[r2SCAN+rVV10] WTe2 in C2/m: volume = 26.4 A^3/atom
[r²SCAN] Hf4Al2CuCsN8 in P-3m1: volume = 13.1 A^3/atom
[r2SCAN+rVV10] Nb2BiS4 in C2/m: volume = 21.9 A^3/atom
[r2SCANh] WTi15O32 in Fmmm, no spin: volume = 10.4 A^3/atom
[HSE06] TcCrYNaO6 in P21: volume = 10.9 A^3/atom
[r2SCANh] RhCu8La7O16 in P-1: volume = 17.1 A^3/atom
[r²SCAN] Al3W in C2/m: volume = 15.0 A^3/atom
[optB86b-vdW] BiGeTe3 in R-3: volume = 33.5 A^3/atom
[r²SCAN] Mo4Li4N7 in R3m: volume = 10.3 A^3/atom
[r²SCAN] KCu4Se3 in P4/mmm: volume = 19.4 A^3/atom
[r²SCAN] Ba3Pd2 in P63/mmc: volume = 36.0 A^3/atom
[r2SCAN+rVV10] CaIn2S4 in Fddd: volume = 24.1 A^3/atom [experiment: CaIn2S4 (Fd-3m): volume = 22.33 Å³/atom (diffraction)]
[r²SCAN] MnTb2Se4 in Pnma: volume = 28.0 A^3/atom
[PBEsol] GaCu3Ca4 in Amm2: volume = 23.5 A^3/atom
[HSE06] tungsten trioxide in P31m: volume = 15.1 A^3/atom [experiment: WO3 (P21/c): volume = 13.22 Å³/atom (diffraction)]
[r²SCAN] sulvanite-type copper tantalum telluride: volume = 26.5 A^3/atom